First-principles data

Q: What does r2SCAN meta-GGA give for Bi2ZnO5 [Pbca]?
A: The atomic volume is 14 Å3/atom.

Q: What does r2SCAN meta-GGA give for Ti3Mn2Rh [P4/mmm]?
A: The atomic volume is 14 Å3/atom.

Q: What does r2SCAN meta-GGA give for Hf₂N₂Ti [C2/m]?
A: The atomic volume is 13 Å3/atom.

In the lab, CdCrO4 (Cmcm) shows a volume of 14.29 Å³/atom (diffraction).
Q: What does r2SCAN meta-GGA give for α-CdCrO₄?
A: The atomic volume is 14 Å3/atom.

Experiment gives H2Mg (P42/mnm) a volume of 10.27 Å³/atom (diffraction).
Task: estimate the r2SCAN meta-GGA result for alpha-H₂Mg.
Answer: atomic volume 10 Å3/atom

Experimentally, BW (I41/amd) has a volume of 10.27 Å³/atom (diffraction).
Q: What does r2SCAN meta-GGA give for CrB-type BW?
A: The atomic volume is 10 Å3/atom.

As measured, F2Zn (P42/mnm) has a volume of 11.55 Å³/atom (diffraction).
Q: What does r2SCAN meta-GGA give for F₂Zn [Pbcn]?
A: The atomic volume is 11 Å3/atom.

Experiment gives LaMn2Si2 (I4/mmm) a volume of 17.96 Å³/atom (diffraction).
Q: What does DFT (PBEsol) give for LaMn₂Si₂ [I4/mmm]?
A: The atomic volume is 16 Å3/atom.

Q: What does r²SCAN+rVV10 give for F₂N₅PS₃ [R3m]?
A: The atomic volume is 16 Å3/atom.

Experiment gives As3CaFe5 (P21/m) a volume of 14.78 Å³/atom (293 K, diffraction).
Q: What does r²SCAN+rVV10 give for As₃CaFe₅ [P2₁/m]?
A: The atomic volume is 15 Å3/atom.

Q: What does r2SCAN meta-GGA give for C₄NbTi₄ [I4/m]?
A: The atomic volume is 11 Å3/atom.

Task: estimate the r2SCAN meta-GGA result for Ni₄O₈Y [R3̄m].
Answer: atomic volume 12 Å3/atom

Task: estimate the r²SCAN+rVV10 result for Ca₃Se₄Sn [P4/mmm].
Answer: atomic volume 26 Å3/atom

Q: What does r2SCAN meta-GGA give for Mn3Al10 [P63/mmc] (no spin)?
A: The atomic volume is 14 Å3/atom.

Task: estimate the r2SCAN meta-GGA result for HfO₄Ti [Cmmm].
Answer: atomic volume 11 Å3/atom

When Zr5CuBi3 (P63/mcm) is measured, the volume is 22.81 Å³/atom (293 K, diffraction).
Q: What does r2SCAN meta-GGA give for Zr5CuBi3 [P63/mcm]?
A: The atomic volume is 22 Å3/atom.

Q: What does r2SCAN meta-GGA give for AlGeMn₆ [C2/m]?
A: The atomic volume is 14 Å3/atom.

Q: What does r2SCAN meta-GGA give for CdLi₂O₂ [P3̄m1]?
A: The atomic volume is 10 Å3/atom.

Task: estimate the r²SCAN+rVV10 result for AsCdP [I2₁2₁2₁].
Answer: atomic volume 23 Å3/atom

Task: estimate the r2SCAN meta-GGA result for Ca₃H₉Ni₂ [P3̄m1].
Answer: atomic volume 9 Å3/atom

Experimentally, O2Sb (C2/c) has a volume of 12.66 Å³/atom (diffraction).
Q: What does r2SCAN meta-GGA give for beta-O₂Sb?
A: The atomic volume is 13 Å3/atom.

Task: estimate the r2SCAN meta-GGA result for CoV [I4₁/amd].
Answer: atomic volume 12 Å3/atom

Task: estimate the r2SCAN meta-GGA result for CuIn₂LiSe₄ [I4̄].
Answer: atomic volume 25 Å3/atom

Task: estimate the HSE06 hybrid DFT result for AlCu₂InSe₄ [I4̄].
Answer: atomic volume 23 Å3/atom